Crystal & Symmetry & Case & Functional & Remark & Result & measured \\
\hline
tetragonal Hf-Co compound Hf₂Co & I4/mcm, #140 & - & PBEsol+DMFT & - & maximum long-time d-shell magnetic moment in the paramagnetic phase 0.139 Bohr magnetons; highest instantaneous on-site magnetic moment of the d electrons 1.433 Bohr magnetons; QP mass enhancement 1.117 & - \\
Be4ZnTe5 & I-4m2 & - & PBEsol & - & hole effective mass m_h* harmonically averaged over directions 0.285 m₀; VRH shear modulus G 36.11 GPa; isotropic Young's modulus in the Voigt–Reuss–Hill (VRH) scheme 89.78 GPa; elastic tensor component C11 112.1 GPa; elastic tensor component C12 21.24 GPa & - \\
rhombohedral CsTmO₂ (cesium thulium oxide) & R-3m, #166 & in the RbTmO₂ lattice & AM05+U & - & density of states N(E) averaged over approximately E_F ± 0.2 eV 1.057 states/eV per atom; mean carrier speed at the Fermi energy 0.635 10⁵ m/s; spin polarisation near the Fermi level -100 %; maximum local spin moment 1.833 Bohr magnetons & - \\
rhombohedral HgZn₄S₂Te₃ & R3m, #160 & under biaxial strain of +1% in the (0001) plane & r2SCAN & - & a 4.221 Å; c 51.39 Å; density 5.712 g/cm3; mean NN distance 2.495 Å; shortest Hg nearest-neighbour distance 2.765 Å; longest Hg bond length in the first coordination shell 2.772 Å & - \\
Heusler MnPd₂In & - & +3% biaxial (001) strain at constant perpendicular cell length & PBEsol & - & m_L (most magnetic element) 0.012 Bohr magnetons; energy difference ΔE with respect to the unstrained lattice 23.90 meV/atom; mean in-plane normal stress in the tension-positive convention 7.731 GPa & - \\
monoclinic Ca₂LaRuO₆ (calcium lanthanum ruthenium oxide) & C2/m, #12 & - & HSE06 & - & E_form -2.48 eV/atom & - \\
orthorhombic Na-Cd-Pb compound Na₂CdPb & Cmcm, #63 & - & PBEsol & - & volume per atom 28.1 A^3/atom & Na2CdPb (F-43m): volume 25.22 Å³/atom (diffraction) \\
rhombohedral Ta-Cr-Mn compound Ta₂CrMn₃ & R-3m, #166 & 120° spin configuration & LDA & - & net spin moment 0.00 Bohr magnetons per atom & - \\
tetragonal Zr₂GeBiTe₂ & P-4m2, #115 & - & LDA & - & volume per atom 22.7 A^3/atom & - \\
tetragonal cobalt oxyfluoride & P4₁2₁2, #92 & 90° spin spiral & PBEsol & - & mean NN distance 1.836 Å & - \\
cubic Ta-Co compound TaCo₂ & Fd-3m, #227 & under biaxial strain of +1.5% in the (001) plane & PBEsol & - & net spin moment 0.21 Bohr magnetons per atom & - \\
hawleyite (cadmium sulphide) & - & uniaxial strain ε = +1% along [110] & LDA & - & calculated minimum direct band gap 0.916 eV & unstrained CdS (cubic, F-43m): band gap 2.5 eV (298 K) \\
cubic Zr-Ir-Co compound ZrIrCo₄ & F-43m, #216 & uniaxial strain ε = +1% along [001] & HSE06 & - & calculated bandgap 0.00 eV & - \\
triclinic MgGe₂O₅ & P-1, #2 & - & r2SCAN & - & calculated bandgap 3.39 eV & - \\
SO2 & Cc & - & r2SCAN+D3(BJ) & - & hole effective mass m_h* harmonically averaged over directions 4.549 m₀ & - \\
monoclinic lithium orthotantalate & Pm, #6 & - & DD-r2SCANH & - & calculated bandgap 3.71 eV & Li3TaO4 (alloy, Fm-3m): band gap 4.65 eV \\
orthorhombic PdNi₃B₂ (palladium nickel boride) & Fmm2, #42 & uniaxial strain ε = -1% along [100] & r2SCAN & - & a 4.347 Å; cell parameter along the b axis 7.225 Å; c 7.151 Å; density 8.994 g/cm3; mean NN distance 2.143 Å; shortest Ni nearest-neighbour distance 2.121 Å & - \\
Fe4CoPdNi2 & I4/mmm & - & PET-OMat-S (machine-learned potential) & - & lowest Γ-point phonon frequency excluding acoustic modes (imaginary reported as negative) 120.4 1/cm & - \\
χ-WCo₃ & - & +2.4% biaxial (0001) strain at constant perpendicular cell length & EAM (force field) & - & energy difference ΔE with respect to the unstrained lattice 19.24 meV/atom; mean in-plane normal stress in the tension-positive convention 9.908 GPa & - \\
rhombohedral ordered Mg₀.₂₅Hg₀.₇₅S & R3m, #160 & - & OFR2 & doubtful: the gap is so narrow that the bands may be crossed or inverted & calculated bandgap 0.11 eV & - \\
Na2SrSiSe4 & I-42m & - & PBEsol & without LO-TO splitting & maximum zone-center phonon frequency (no LO-TO splitting) 402 1/cm & - \\
minium (lead(II,IV) oxide) & - & [110] axis strained by -3.6%, remaining dimensions unchanged & PET-OMat-S (machine-learned potential) & - & energy difference ΔE with respect to the unstrained lattice 5.446 meV/atom; σ_uniaxial (tensile > 0) -2.542 GPa & - \\
orthorhombic GeBi₂S₂Te₂ & Imm2, #44 & - & r2SCAN+rVV10+SOC & - & E_form -0.14 eV/atom & - \\
cubic Ta-Os compound Ta₃Os & Pm-3n, #223 & uniaxial strain ε = -0.75% along [110] & mBEEF & - & density of states N(E) averaged over approximately E_F ± 0.2 eV 0.560 states/eV per atom; energy difference ΔE with respect to the unstrained lattice 0.796 meV/atom; σ_uniaxial (tensile > 0) -1.994 GPa & - \\
metacinnabar (mercury sulfide) & - & [110] axis strained by +3.6%, remaining dimensions unchanged & HLE16 & - & strong optical absorption onset E_onset at 10 μm⁻¹ 1.929 eV; reflectance at 589 nm 23.32 %; n at 589 nm 2.744; extinction coefficient at 589 nm 0.544; n at 193 nm 1.618; extinction coefficient at 193 nm 0.054 & unstrained HgS (F-43m): refractive index 3.37 (at 589 nm, cation coordination 4, mean if anisotropic) \\
tetragonal Mo-Co-Ti compound MoCo₂Ti & I-4m2, #119 & pressurized to 10 GPa & PBEsol & - & volume per atom 12.0 A^3/atom & - \\
trigonal Mg-Pd-Cu compound MgPd₃Cu₂ & P-3m1, #164 & under biaxial strain of +1.5% in the (10-10) plane & r2SCAN & - & volume per atom 14.1 A^3/atom & - \\
rhombohedral Ca-Cu-Rh compound Ca₂CuRh₃ & R-3m, #166 & - & PET-OMat-S (machine-learned potential) & - & VRH shear modulus G 46.82 GPa; isotropic Young's modulus in the Voigt–Reuss–Hill (VRH) scheme 122.6 GPa; elastic tensor component C11 188.2 GPa; elastic tensor component C12 93.84 GPa; elastic tensor component C13 59.86 GPa; elastic tensor component C33 170.0 GPa & - \\
tetragonal ZrGeSi₄N₈ & I-4, #82 & - & r2SCAN & - & volume per atom 10.7 A^3/atom & - \\
rhombohedral ZrV₂NiSi₂ (zirconium vanadium nickel silicide) & R-3m, #166 & - & TM & - & density of states N(E) averaged over approximately E_F ± 0.2 eV 0.981 states/eV per atom & - \\
orthorhombic LuZrSi₂ (lutetium zirconium silicide) & Amm2, #38 & - & r2SCAN & - & density 7.189 g/cm3; mean NN distance 2.627 Å; a 3.770 Å; cell parameter along the b axis 3.915 Å; c 10.09 Å; mean distance between the zirconium site and the 7 closest atoms 2.838 Å & - \\
Fe3B & Pnma & -1% biaxial strain in the (010) plane & HSE06 & - & density of states N(E) averaged over approximately E_F ± 0.4 eV 0.237 states/eV per atom; spin polarisation near the Fermi level -21.94 %; maximum local spin moment 2.900 Bohr magnetons & - \\